α-Sn in Fd-3m / GFN1-xTB (tight binding) / mean atomic volume: 34.4 Å³/atom; vs experimental value: volume = 34.19 Å³/atom (diffraction)